With DFT-r2SCAN, we obtain for the (010) facet of Hf2ZrIn3 (space group Cmmm) (slab thickness = 6.6 Å) an average distance from each atom to its closest neighbor of 3.087 Å, a slab thickness d between the centres of the outermost atoms of 4.659 Å and a shortest interatomic contact of 3.060 Å. Calculations on a Co substitutional on Ge (Co_Ge) in orthorhombic CuGeO3 (1 out of 6) with DFT-r2SCAN (remark: not the ground state; doubtful: it includes the strain energy of another functional's geometry) yield a substitution energy of 3.0 eV. Calculations on a Sn substitutional on Si (Sn_Si) in MgRuRhSi (space group F-43m) (1 out of 8) with DFT-HSE06 yield a substitution energy of 1.2 eV. Calculations on a neutral Al-site vacancy (V_Al) (next to 6 Al, 2 Nb and 4 Ti) in Ti3Nb3Al10 (space group Cmmm) (32 atoms per supercell, pure elements as reference) with rMS-RPBEl (remark: doubtful: it includes the strain energy of another functional's geometry) yield an energy of formation of 2.6 eV. With r2SCAN+D3(BJ)-ATM, we obtain for neutral antisite Al on the In sublattice (Al_In) in ordered In0.25Ga0.5Al0.25As (space group I-4) (32 atoms per supercell, pure elements as reference) an energy of formation of -0.4 eV. Calculations on a sheet of WTe2 (space group P-6m2) (1 monolayer) with DFT-r2SCAN yield an E_vac − E_VBM of 4.8 eV. Calculations on the (110) facet of Cs2TaF2Br4 (space group C2/m) (slab thickness = 18.3 Å) with BEEF-vdW (remark: doubtful: it includes the strain energy of another functional's geometry) yield an E_surf of 0.1 J/m². With DFT-PBEsol, we obtain for a F substitutional on O (F_O) (3-fold site) in Sr2ScZrO6 (space group C2/m) (1 out of 18) a mean density of states in a window of roughly ±0.4 eV centred on EF of 0.726 states/eV per atom. Calculations on NiWO4 (space group P2/c) with DFT-PBEsol (remark: not the ground state; doubtful) yield a computed band gap of 0.4 eV. In experiments on NiWO4 (P2/c), the optical gap is 3.0 eV (from a Tauc plot that assumes an indirect gap, at room temperature, by optical absorption, on a platelet of compacted powder). With DFT-HSE06, we obtain for a Mn substitutional on Cd (Mn_Cd) (next to 3 S and 3 Se) in PbCd4S3Se2 (space group C2/m) (1 out of 12) a computed maximum bandgap in the neighbourhood of the Fermi energy of 1.070 eV, a computed occupied-unoccupied gap of 1.070 eV, a total spin moment ms of the cell of 5 μB and a maximum spin magnetic moment on a single atom of 4.599 μB. With DFT-r2SCAN, we obtain for ZrNiGe2 (space group P4/nmm) a mean density of states in a window of roughly ±0.4 eV centred on EF of 0.623 states/eV per atom. Calculations on Nb4InC2O (space group P-6m2) with WC yield a mean density of states in a window of roughly ±0.4 eV centred on EF of 0.450 states/eV per atom. With r2SCAN+D3(BJ), we obtain for an O substitutional on F (O_F) (site 1 of 2) in MgMoF6 (space group C2/m) (1 out of 24) a unit-cell parameter a of 4.994 Å, a b-axis lattice constant of 8.262 Å, a cell length c of 4.994 Å, a mean dopant-site bond length (CN = 2) of 1.873 Å and a lattice volume change on a per-atom basis of -0.137 %. Calculations on ordered NaBr0.75Cl0.25 (space group Pm-3m) with WC yield a computed band gap of 4.3 eV. With DFT-HSE06, we obtain for the (11-20) facet of In2S3 (space group R-3c) (slab thickness = 6.6 Å) a computed lowest direct bandgap of 1.850 eV. Experimentally, bulk In2S3 (β, I41/amd) has a smallest direct gap of 2.03 eV (300 K, optical). Calculations on ordered Li2RhAl0.75Ga0.25 (space group P-43m) with LAK yield a formation energy of -0.5 eV/atom. With r2SCAN+D3(BJ), we obtain for a La substitutional on Ba (La_Ba) in Ba2ThAg2Se5 (space group C2/m) (1 out of 6) (remark: doubtful) a total spin moment ms of the cell of 0.500 μB and a maximum spin magnetic moment on a single atom of 0.075 μB. With HSE12s, we obtain for the (001) facet of Ta2Mo3 (space group P4/mmm) (slab thickness = 8.0 Å) a mean density of states in a window of roughly ±0.2 eV centred on EF of 1.440 states/eV per atom. With DFT-PBEsol, we obtain for GdAlO3 (space group Imma) a maximum spin magnetic moment on a single atom of 6.861 μB. As measured, GdAlO3 (Pnma) has an ordered moment of 6.1 μB (for Gd, below 0.83 of the Néel temperature, neutron diffraction). With DFT-r2SCAN, we obtain for neutral antisite Ti on the Cu sublattice (Ti_Cu) (16-fold site) in TiCu5 (space group F-43m) (24 atoms/cell) a mean outward relaxation of the nearest neighbours around the defect of 0.010 Å and a maximum change in position of a host atom of 0.045 Å. With DFT-PBEsol, we obtain for the (110) surface of Mn2Ag2AsS6 (space group C2/m) (10.1 Å film) (remark: not the ground state) an electron work function of 5.0 eV. With DFT (LDA), we obtain for a neutral In-site vacancy (V_In) (site 2 of 2) in Zn3In2Ge3N8 (space group Cmm2) (32 atoms/cell) a mean density of states in a window of roughly ±0.4 eV centred on EF of 0.237 states/eV per atom. Calculations on LaRu2B2 (space group Fddd) with DFT-r2SCAN yield a V/N of 15 Å^3/atom. Calculations on CoPt2Pd (space group R-3m) with DFT-PBEsol yield a total magnetic moment per atom of 0.7 μB/atom.